DFT results

When ZnGaAlSe4 (space group I-4) (under 0.5 GPa pressure) is calculated with r²SCAN, the static dielectric constant is 9.0.
When CdHgMg2Se4 (space group Pmm2) is calculated with GGA-PBE (remark: doubtful), the static dielectric constant is 11.7.
As measured, SnO2 (cassiterite, P42/mnm) has a static permittivity of 14 (natural mineral, dielectric-liquid separation method). When alpha-PbO2-type SnO2 (space group Pbcn) is calculated with GGA-PBEsol (remark: doubtful), the static dielectric constant is 12.9.
We ran PBE+D3(BJ) on LiInO2 (space group P4/nmm) (remark: doubtful) and found that its static dielectric constant is 49.4.
When trigonal K2GeF6 (uniaxial [0001] strain of -0.75%) is calculated with GGA-PBEsol, the static dielectric constant is 7.3.
When unstrained SiC (phase not stated) is measured, the static permittivity is 9.72 (single crystal, infrared Lorentz oscillator parameter). We ran GGA-PBEsol on SiC (space group P3m1) (+1.2% (10-10) biaxial strain) and found that its static dielectric constant is 10.7.
We ran GGA-PBEsol on GaAlN2 (space group P3m1) (uniaxial [11-20] strain of +2%) and found that its static dielectric constant is 9.6.
Experimentally, Al0.75Sc0.25N (wurtzite, P63mc) has a static permittivity of 12.5 (film, along c, impedance spectroscopy). When ScAl3N4 (space group Pm-3m) is calculated with GGA-PBE, the static dielectric constant is 38.2.
When zinc-blende GeC (space group F-43m) is calculated with GGA-PBEsol, the static dielectric constant is 11.0.
When GaAl4PAs4 (space group R3m) (+2% biaxial strain in the (0001) plane, other dimensions held) is calculated with GGA-PBE (remark: doubtful), the static dielectric constant is 12.7.
When Ga2CS (space group R3m) (uniaxial [0001] strain of -2%) is calculated with GGA-PBE (remark: doubtful), the static dielectric constant is 13.2.
In experiments on MgSiN2 (Pna21), the static permittivity is 10 (powder). We ran GGA-PBE on MgSiN2 (space group P3m1) and found that its static dielectric constant is 9.6.
We ran GGA-PBEsol on YScIn2N4 (space group R-3m) and found that its static dielectric constant is 44.2.
When Al2ScN3 (space group P3m1) (ε = +4.5% along [1-100], all other strain components zero) is calculated with GGA-PBEsol, the static dielectric constant is 11.5.
When unstrained GaN (zincblende, F-43m) is measured, the static permittivity is 9.3. When zinc-blende GaN (uniaxial [111] strain of +1.5%) is calculated with GGA-PBE, the static dielectric constant is 11.3.
We ran GGA-PBEsol on Ga2AlPAs2 (space group I-4m2) (-2.4% (100) biaxial strain) (remark: doubtful) and found that its static dielectric constant is 13.0.
Experiment gives CuGaS2 (I-42d) a static permittivity of 7.6. We ran GGA-PBE on chalcopyrite CuGaS2 (initial space group I-42d) (remark: doubtful) and found that its static dielectric constant is 11.6.
In experiments on CaTiO3 (Pnma), the static permittivity is 167.7 (298 K, at 1 kHz). We ran GGA-PBE on CaTiO3 (space group P4mm) and found that its static dielectric constant is 21.3.
We ran r²SCAN on CdBeSSe (space group Pmm2) and found that its static dielectric constant is 9.3.
As measured, unstrained SiO2 (quartz, P3121) has a static permittivity of 4.34 (single crystal, 290 to 295 K, at 30 MHz). We ran GGA-PBEsol on alpha-quartz SiO2 (uniaxial [0001] strain of +2%) and found that its static dielectric constant is 4.6.
We ran GGA-PBEsol on ScGaN2 (space group R-3m) (-0.5% biaxial strain in the (0001) plane) and found that its static dielectric constant is 43.7.
We ran GGA-PBE on 2H-ScCuO2 (space group P63/mmc) (+1.6% (0001) biaxial strain, out-of-plane dimension fixed) and found that its static dielectric constant is 15.6.
We ran GGA-PBEsol on CdMg4O5 (space group I-4m2) (-1.6% (001) biaxial strain) and found that its static dielectric constant is 6.9.
Experiment gives Hf0.5Zr0.5O2 (ferroelectric orthorhombic, Pca21) a static permittivity of 40 (film, 10 nm, C-V measurement). We ran GGA-PBEsol on HfZrO4 (space group P-4m2) (-1.2% (001) biaxial strain) and found that its static dielectric constant is 41.2.
When Mg2CdZn2S5 (space group Imm2) is calculated with r²SCAN, the static dielectric constant is 7.7.
We ran PBE+D3(BJ) on Al2SeS (space group P-6m2) (at 2 GPa) and found that its static dielectric constant is 8.8.
We ran GGA-PBEsol on eitelite Na2MgC2O6 and found that its static dielectric constant is 7.1.
We ran DFT-LDA on BAs (space group F-43m) (same cell size and shape as BP) and found that its static dielectric constant is 9.6.
We ran GGA-PBE on InGaAl2P4 (space group P-42m) and found that its static dielectric constant is 12.0.
When InGaS2 (space group R3m) is calculated with PBE+D3(BJ) (remark: doubtful), the static dielectric constant is 9.7.
Experiment gives ScN (Fm-3m) a static permittivity of 29.5 (film, spectroscopic ellipsometry). We ran GGA-PBEsol on h-ScN (space group P63/mmc) (uniaxial [0001] strain of -1%) (remark: doubtful) and found that its static dielectric constant is 27.1.
We ran GGA-PBEsol on Ga2Al2P3As (space group Pm) (+2.4% (100) biaxial strain) (remark: doubtful) and found that its static dielectric constant is 12.7.